DFT results

When LiUO$_2$(BO$_3$) (space group P1) is calculated with PBEsol, the calculated smallest direct band-gap energy E$_g$,dir is 2.27 eV.
When silver bismuth sulfide (space group Fd-3m) is calculated with HSE06, the calculated smallest direct band-gap energy E$_g$,dir is 2.29 eV.
We ran HSE06 on zinc selenocyanate (space group Fdd2) and found that its calculated smallest direct band-gap energy E$_g$,dir is 4.89 eV.
When CaF2 (space group Pnma) is calculated with HSE06, the calculated smallest direct band-gap energy E$_g$,dir is 9.83 eV, the ρ$_{calc}$ is 3.44 g/cc and the energy relative to competing phases is 53 meV/atom. Experiment gives CaF2 (Fm-3m) a smallest direct gap of 12.1 eV (far-UV reflectance) and a density of 3.18 g/cm³ (natural).
When Hf2(CN2)N2 (space group P-3m1) is calculated with HSE06, the calculated smallest direct band-gap energy E$_g$,dir is 3.87 eV and the bandgap calculated with spin–orbit coupling (SOC) is 3.53 eV.
We ran HSE06 on Ho$_2$Yb$_7$O$_{10}$ (space group Cmcm) (remark: 4f levels left out) and found that its calculated smallest direct band-gap energy E$_g$,dir is 0.85 eV.
We ran HSE06 on TaNS (space group Pmmn) and found that its calculated smallest direct band-gap energy E$_g$,dir is 1.66 eV.
We ran HSE06 on Na2Ni3S4 (space group R-3m) and found that its calculated smallest direct band-gap energy E$_g$,dir is 2.14 eV.
We ran HSE06 on barium thioaluminate (space group I422) and found that its calculated smallest direct band-gap energy E$_g$,dir is 4.94 eV. When BaAl2S4 (cubic, Pa-3) is measured, the band gap is 4.1 eV.
We ran HSE06 on thallium(I) fluoride (space group P2$_1$3) and found that its calculated smallest direct band-gap energy E$_g$,dir is 3.76 eV.
We ran HSE06 on Ca$_3$Bi$_2$Ge$_3$O$_{12}$ (space group Ia-3d) and found that its calculated smallest direct band-gap energy E$_g$,dir is 4.09 eV.
We ran r²SCAN+rVV10 on TaOIBr (space group C2/m) and found that its calculated smallest direct band-gap energy E$_g$,dir is 1.27 eV.
When BaMn$_2$Sb$_2$ (space group P-3m1) is calculated with HSE06, the calculated smallest direct band-gap energy E$_g$,dir is 1.78 eV. As measured, BaMn2Sb2 (tetragonal ThCr2Si2-type, I4/mmm) has a band gap of 0.41 eV (four-probe electrical resistivity).
When InAlI$_4$ (space group I4$_1$/a) is calculated with HSE06, the calculated smallest direct band-gap energy E$_g$,dir is 3.33 eV.
When Ag$_2$CdTiS$_4$ (space group I-4) is calculated with HSE06, the calculated smallest direct band-gap energy E$_g$,dir is 2.53 eV.
When Na4BaO3 (space group R-3m) is calculated with HSE06, the calculated smallest direct band-gap energy E$_g$,dir is 4.06 eV.
We ran HSE06 on Y$_2$SiCl$_2$ (space group R-3m) and found that its calculated smallest direct band-gap energy E$_g$,dir is 0.86 eV.
When antimonyl chloride (space group Pnma) is calculated with HSE06, the calculated smallest direct band-gap energy E$_g$,dir is 3.33 eV.
When Ba$_2$TiSnO$_6$ (space group R-3m) is calculated with HSE06, the calculated smallest direct band-gap energy E$_g$,dir is 3.99 eV.
We ran HSE06 on Cd$_2$P$_3$Cl (space group C2/c) and found that its calculated smallest direct band-gap energy E$_g$,dir is 2.37 eV, its ρ$_{calc}$ is 4.27 g/cc and its energy relative to competing phases is 9 meV/atom.
When TlGeClF$_2$ (space group P2$_1$/m) is calculated with PBE, the calculated smallest direct band-gap energy E$_g$,dir is 3.44 eV.
When RbGeBrF3 (space group Cm) is calculated with HSE06, the calculated smallest direct band-gap energy E$_g$,dir is 4.18 eV.
We ran HSE06 on Pb$_2$Pt$_3$Se$_6$ (space group P3m1) and found that its calculated smallest direct band-gap energy E$_g$,dir is 0.88 eV, its ρ$_{calc}$ is 8.62 g/cc and its energy relative to competing phases is 65 meV/atom.
We ran HSE06 on Rb$_2$NaScCl$_6$ (space group Fm-3m) and found that its calculated smallest direct band-gap energy E$_g$,dir is 5.54 eV.
We ran HSE06 on AlSnAsO$_6$ (space group P312) and found that its calculated smallest direct band-gap energy E$_g$,dir is 3.71 eV, its ρ$_{calc}$ is 5.98 g/cc and its energy relative to competing phases is 45 meV/atom.
When SbICl$_2$ (space group Immm) is calculated with optB88-vdW, the calculated smallest direct band-gap energy E$_g$,dir is 0.48 eV.
We ran r²SCAN+D4 on ZrBrCl$_2$ (space group Cmcm) and found that its calculated smallest direct band-gap energy E$_g$,dir is 0.44 eV.
When half-Heusler ZrRhSb is calculated with HSE06, the calculated smallest direct band-gap energy E$_g$,dir is 2.51 eV and the bandgap calculated with spin–orbit coupling (SOC) is 1.50 eV.
When tin(II) chloride fluoride (space group P4/nmm) is calculated with HSE06, the calculated smallest direct band-gap energy E$_g$,dir is 3.88 eV and the bandgap calculated with spin–orbit coupling (SOC) is 3.22 eV.
We ran HSE06 on tetragonal zirconium oxysulfide (space group P4/nmm) and found that its calculated smallest direct band-gap energy E$_g$,dir is 1.60 eV, its ρ$_{calc}$ is 5.68 g/cc and its energy relative to competing phases is 27 meV/atom. Measurements on ZrOS (cubic, P213) find a density of 4.87 g/cm³.
We ran HSE06+D3 on NaGaSe$_2$ (space group I4/mcm) and found that its calculated smallest direct band-gap energy E$_g$,dir is 2.76 eV and its ρ$_{calc}$ is 4.87 g/cc.
We ran HSE06 on Ba$_2$B$_3$S$_6$I (space group R32) and found that its calculated smallest direct band-gap energy E$_g$,dir is 4.06 eV, its bandgap calculated with spin–orbit coupling (SOC) is 3.85 eV, its ρ$_{calc}$ is 2.99 g/cc and its energy relative to competing phases is 16 meV/atom.